Calculated properties

α-GeSe (Pnma); r²SCAN; computed E<sub>gap</sub>: 1.05 eV [experiment: band gap = 1.13 eV (single crystal, room-temperature absorption)]
A15 Nb<sub>3</sub>Pt; SCAN; computed E<sub>gap</sub>: 0.00 eV [experiment: band gap = 0 eV (A15, a metal, no gap)]
InGaO<sub>3</sub> (R3c), biaxial ε<sub>∥</sub> = -1.5%, (11-20) plane; PW91; computed E<sub>gap</sub>: 1.35 eV [experiment: unstrained InGaO3 (β-Ga2O3 type, C2/m): band gap = 3.3 eV (approximate)]
LuMn6Sn4Ge2 (P6/mmm); GGA-PBEsol; computed E<sub>gap</sub>: 0.00 eV